Calculated properties

| Compound | Symmetry | observed | Functional | Phonon thermal conductivity at T = 300 K (Slack model) [W/(m K)] |
|---|---|---|---|---|
| YLF (YLF) | - | thermal conductivity = 6 W/(m K) (laser rod material) | Slack's formula on r2SCAN's elastic constants | 2.4 |
| HfVO4 | P2/c | - | Slack's formula on r2SCAN+U's elastic constants | 10.03 |
| CsYZnTe3 | Cmcm, no. 63 | - | Slack's formula on r2SCAN's elastic constants | 1.2 |
| NaScGe2O6 | C2/c | - | Slack's formula on r2SCAN's elastic constants | 5.12 |
| CdSb-type zinc monoarsenide | - | thermal conductivity = 2 W/(m K) (295 K, total conductivity measured at 2-400 K) | Slack's formula on r2SCAN's elastic constants | 5.4 |
| strontium zinc silicate | P-42_1m, no. 113 | - | Slack's formula on r2SCAN's elastic constants | 3.5 |
| Cd2Ge2AsP3 | C2, no. 5 | - | Slack's formula on r2SCAN's elastic constants | 5.97 |
| double perovskite Ba2ScTaO6 | - | - | Slack's formula on r2SCAN's elastic constants | 22.53 |
| defect chalcopyrite HgAl2Te4 | - | - | Slack's formula on r2SCAN's elastic constants | 2.7 |
| lanthanum copper oxysulfide | P4/nmm, no. 129 | - | Slack's formula on r2SCAN's elastic constants | 5.4 |
| Na2Se2O7 | P-1, no. 2 | - | Slack's formula on r2SCAN's elastic constants | 0.9 |
| α-quartz BeF2 | P3121 | - | Slack's formula on r2SCAN+U's elastic constants | 9.6 |